Computed values

formula & symmetry & case & theory & mean atomic volume [Å^3/atom] & experiment \\
\hline
rhombohedral I4 Mg1 V1 & R-3m & [11-20] axis strained uniaxially by +1.2% & r2SCAN+D3(BJ) & 33.6 & - \\
monoclinic Ag2 S1 Si1 Te3 Zn1 & Cm & - & PET-MAD-S 1.6 (machine-learned potential) & 27.4 & - \\
orthorhombic In2 Mn3 Ti6 Tl1 & Cmmm & - & HISS+SOC & 15.8 & - \\
rhombohedral C2 Ge5 Sn1 & R3m & under biaxial strain of -1.5% in the (0001) plane & r2SCAN & 18.3 & - \\
Pd2PtAl & P4/mmm & - & r2SCAN & 14.5 & - \\
tetragonal Au2 Mg1 Sn1 & P4/mmm & - & PBEsol & 18.9 & - \\
orthorhombic S1 Se3 Si2 & Fmm2 & - & PBEsol & 19.6 & - \\
orthorhombic In1 Pt2 Zn1 & Pmm2 & under biaxial strain of +0.5% in the (010) plane & MACE-MPA-0 (machine-learned potential) & 16.6 & - \\
monoclinic Ga3 In1 P4 & Pm & under 6 GPa pressure & r2SCAN & 20.2 & - \\
tetragonal Cu2 Ga1 In1 Te4 & I-42m & - & PET-OMat-S (machine-learned potential) & 29.6 & - \\
LaZnSi & P63/mmc & - & PET-OMat-S (machine-learned potential) & 22.6 & - \\
tetragonal Ag3 Al4 Ti1 & P4/mmm & - & HSE06 & 16.5 & - \\
cubic S1 Ta1 Te1 & F-43m & - & HSE12 & 24.4 & - \\
trigonal Ca1 La2 Te3 & P-3m1 & - & r2SCAN+rVV10 & 33.2 & - \\
trigonal Ge2 Mg1 Sr1 Zn2 & P-3m1 & - & PBEsol & 20.2 & - \\
SrGa2Ge2O8 & P-3 & - & r2SCAN & 15.2 & SrGa2Ge2O8 (P21/c): volume = 14.68 Å³/atom (diffraction) \\
tetragonal Al1 B1 O4 Zn1 & I-4 & under biaxial strain of -0.8% in the (001) plane & vdW-DF-cx & 10.2 & - \\
Al2BP3 & P3m1 & -1.5% biaxial strain in the (0001) plane & PBEsol & 17.0 & - \\
C54 TiSi2 & - & [100] axis strained uniaxially by -2.4% & PBEsol & 13.6 & unstrained TiSi2 (Fddd): volume = 14.14 Å³/atom (diffraction) \\
tetragonal Au3 Ta1 & P4/mmm & - & PET-OMat-S (machine-learned potential) & 17.9 & - \\
monoclinic Pb1 Si1 Ti10 & C2/m & - & r2SCAN+SOC & 17.1 & - \\
ScSbSe3 & P21/m & -1% uniaxial strain along [100] & rVV10 & 27.0 & - \\
trigonal Co1 Mg2 O3 & P-3m1 & - & r2SCAN & 9.4 & - \\
monoclinic C2 Cr1 N4 Nb4 V1 & Cm & under biaxial strain of -3% in the (100) plane & r2SCAN & 9.8 & - \\